Simulation summary

At the PET-OMat-S (machine-learned potential) level, FeIr2Ni (space group P4/mmm) (remark: not the ground state) shows a K0 of 235 GPa.
Experimentally, BP (F-43m) has a bulk modulus of 170 GPa (zincblende). At the SevenNet-0 (machine-learned potential) level, zinc-blende BP (space group F-43m) shows a K0 of 185 GPa.
According to PET-MAD-S 1.6 (machine-learned potential), Al2PAs (space group R3m) has a K0 of 73 GPa.
When AlAs (zincblende, F-43m) is measured, the bulk modulus is 77 GPa. At the GFN1-xTB (tight binding) level, SC16 AlAs shows a K0 of 67 GPa.
At the DFT-r2SCAN level, Ge3Si2C (space group I-4m2) shows a K0 of 101 GPa.
According to PET-OMat-S (machine-learned potential), Ni3Pt2Mn (space group P4/mmm) has a K0 of 185 GPa.
At the DFT-PBE level, HgZnSeTe (space group R3m) shows a K0 of 41 GPa.
When ScSb (Fm-3m) is measured, the bulk modulus is 58 GPa (powder, synchrotron X-ray diffraction under pressure). At the PET-OMat-S (machine-learned potential) level, ScSb (space group P6_3/mmc) shows a K0 of 52 GPa.
According to DFT-PBE, NiSi2 (space group Fm-3m) has a K0 of 145 GPa.
According to PET-MAD-S 1.6 (machine-learned potential), Si3Ge2Sn (space group P3m1) has a K0 of 69 GPa.
According to PBE+D4, MgTe (space group Fm-3m) has a K0 of 49 GPa.
According to PET-MAD-S 1.6 (machine-learned potential), Li2HgSn (space group F-43m) has a K0 of 42 GPa.
At the SevenNet-0 (machine-learned potential) level, SrCaTa2O6 (space group Amm2) shows a K0 of 129 GPa.
According to DFT-PBEsol, γ′-Co4N (on the lattice of Mn4N) has a K0 of 235 GPa.
In experiments on Ge3N4 (P31c), the bulk modulus is 178 GPa (α). At the PET-MAD-S 1.6 (machine-learned potential) level, alpha-Ge3N4 shows a K0 of 180 GPa.
According to DFT-r2SCAN, Zr2CAl MAX phase has a K0 of 131 GPa.
According to DFT-r2SCAN, ZrVMo2 (space group P2/m) has a K0 of 183 GPa.
At the PET-OMat-S (machine-learned potential) level, ZrPt2NiGe4 (space group Pm) shows a K0 of 120 GPa.
In the lab, NiAl (Pm-3m) shows a bulk modulus of 166 GPa. At the DFT-PBEsol level, β-NiAl shows a K0 of 173 GPa.
At the SevenNet-0 (machine-learned potential) level, Fe8CuNi3 (space group P-3m1) shows a K0 of 85 GPa.
At the GFN1-xTB (tight binding) level, SiGe (space group P6_3/mmc) shows a K0 of 104 GPa.
At the DFT-PBE level, Ag4CuPdIn2 (space group Pmm2) shows a K0 of 94 GPa.
According to MACE-MPA-0 (machine-learned potential), YTiO2S (space group P4/mmm) has a K0 of 131 GPa.
Experimentally, C (diamond, Fd-3m) has a bulk modulus of 443 GPa. According to Tersoff (force field), 4H diamond (C) (space group P6_3/mmc) has a K0 of 426 GPa.